DFT results

yttrium tantalum nitride (YTaN₂) [R3̄m, #166], (101̄0) slab, 3.7 Å film / r²SCAN / mean distance to the nearest neighbour: 2.103 Å / distance between the film's outermost nuclei: 4.704 Å / shortest distance between two atoms: 1.859 Å
ScAu3 [Pmmn], (100) surface, 7.2 Å film / LDA (remark: doubtful: it includes the strain energy of another functional's geometry) / surface energy: 1.36 J/m²
W-Rh-Al compound WRh₃Al₂, (101)-oriented slab, about 11 Å thick ({301} on the underlying tetragonal axes), with Co for the outermost Al / HSE06 / work function: 4.08 eV
ordered Hg₀.₅Zn₀.₅S [Cm, #8], (010) slab, 5.9 Å film / HISS / computed smallest direct gap: 2.851 eV
scheelite-type BaMoO₄, Fe-for-Mo substitution, 1 in 4 / r²SCAN / net spin moment of the cell: 1.997 μB / largest spin moment on one atom: 1.370 μB
orthorhombic InS [Pnnm, #58], Pd-for-S substitution, 1 in 16 / PBEsol / lattice constant a: 4.266 Å / lattice constant b: 10.68 Å / lattice constant c: 3.929 Å / mean distance from the doped site to its 3 nearest neighbours: 2.681 Å / change in volume per atom: -2.966 %
Sc-Fe-Co compound Sc₂FeCo₃ [R3̄m, #166] / BEEF-vdW / density of states within about 0.4 eV of the Fermi level: 0.977 states/eV per atom / spin polarisation near the Fermi level: -40.08 % / largest spin moment on one atom: 2.248 μB
GePd₅PtSi₂ [Amm2, #38], (010) slab, 22.3 Å film / HSE06 / work function: 4.63 eV
yttrium scandium gold germanide (YScAu₂Ge₂) [P3m1, #156], (112̄0) slab, 4.4 Å film / PET-MAD-S 1.6 (machine-learned potential) / surface energy: 1.25 J/m²
Ir2Pt [Cmcm], Co substituting for Pt, 1 in 12 / r2SCAN+rVV10 / density of states within about 0.4 eV of the Fermi level: 1.077 states/eV per atom / spin polarisation near the Fermi level: 2.02 % / largest spin moment on one atom: 2.143 μB
scandium bismuth telluride (Sc₂BiTe) [R3̄m, #166], (112̄0) slab, 4.2 Å film / HSE06 / work function: 3.50 eV
manganese ruthenium cobalt silicide (MnRuCoSi) [F4̄3m, #216], (110) slab, 4.0 Å film / PBEsol / surface energy: 2.43 J/m²
scandium copper selenide (ScCuSe₂) [P2/m, #10] / PBEsol / bulk modulus: 67 GPa
Ti3Ta [Imm2] / r²SCAN / lattice constant a: 2.813 Å / lattice constant b: 9.429 Å / lattice constant c: 5.273 Å / density: 7.708 g/cm³ / mean distance to the nearest neighbour: 2.765 Å / shortest distance between two atoms: 2.759 Å
rhodium zinc germanide (Rh₂ZnGe) [P4/mmm, #123], (110) slab, 6.4 Å film / HSEsol / computed band gap: 0.00 eV
Au-Ag-Zn-Al compound Au₄AgZn₂Al [R3̄m, #166] / BEEF-vdW / density of states within about 0.4 eV of the Fermi level: 0.264 states/eV per atom
sodium iron fluoride (NaFeF₃) [Pnma, #62] / WC / density of states within about 0.4 eV of the Fermi level: 0.615 states/eV per atom / spin polarisation near the Fermi level: -100 % / largest spin moment on one atom: 3.666 μB [experimental value: ordered moment = 4.25 μB (for Fe, at 2 K, by neutron diffraction, on a powder)]
Ru-Co-Cu compound RuCoCu, (101̄0)-oriented slab, about 9 Å thick, with Ni for the outermost Cu / HISS (remark: doubtful) / work function: 4.29 eV
La-Pd-Ag compound LaPd₄Ag₂ [I4/mmm, #139] / HSE06 / density of states within about 0.4 eV of the Fermi level: 0.296 states/eV per atom
zirconium molybdenum selenide (ZrMoSe₄), freestanding sheet / LDA / ionization potential: 6.18 eV
titanium vanadium tin sulfide (TiVSnS₆) [R3, #146], freestanding sheet, 1 layer / vdW-DF3-opt1 / density of states within about 0.2 eV of the Fermi level: 0.325 states/eV per atom
NaBi2TaO6 [R3], neutral Ta vacancy, 40-atom cell / LDA (remark: doubtful) / net spin moment of the cell: 0.000 μB / largest spin moment on one atom: 0.000 μB
lead tin telluride (PbSn₂Te₃) [Immm, #71] / LDA / computed band gap: 0.15 eV
Al [P4₁32, #213], Zn at a substitutional site (site 1 of 2), 1 in 40 / r2SCAN-L (remark: doubtful) / density of states within about 0.4 eV of the Fermi level: 0.389 states/eV per atom
Rh-Cu-Al compound Rh₅CuAl₆ [Immm, #71], (001) slab, 6.4 Å film / r2SCAN+rVV10+SOC / work function: 4.89 eV
Nb4WMo3 [P4/mmm], Cr substituting for Mo (site 1 of 2), 1 in 12 / r²SCAN / lattice constant a: 3.214 Å / lattice constant c: 12.86 Å / mean distance from the doped site to its 8 nearest neighbours: 2.758 Å / change in volume per atom: -0.669 %
Sr2Ir2InSi [P4mm], Hf substituting for Sr (9-fold site), 1 in 8 / LDA (remark: doubtful: it includes the strain energy of another functional's geometry) / substitution energy: 0.65 eV
OSr₂Te [P4/nmm, #129], neutral native O interstitial, 32-atom cell / LMBJ / computed widest gap near the Fermi level: 2.421 eV / computed gap between filled and empty levels: 2.421 eV
Al₅As₆Ga₂P [Cm, #8] / r2SCANh / computed widest gap near the Fermi level: 2.191 eV / computed gap between filled and empty levels: 2.191 eV
aluminum germanide (Al₆Ge₅) [R3̄c, #167], Mo-for-Al substitution, 1 in 24 / r2SCAN+D3(BJ)+SOC (remark: doubtful: it includes the strain energy of another functional's geometry) / substitution energy: 2.28 eV
scandium indium aluminum nitride (Sc₂In₃AlN₆) [Pmm2, #25], O-for-N substitution (site 4 of 6), 1 in 12 / r²SCAN / lattice constant a: 3.176 Å / lattice constant b: 4.585 Å / lattice constant c: 9.602 Å / mean distance from the doped site to its 6 nearest neighbours: 2.318 Å / change in volume per atom: 0.956 %
CsFe₂PSb [Cmcm, #63] / TM (remark: doubtful: it includes the strain energy of another functional's geometry) / energy of formation: -0.18 eV per atom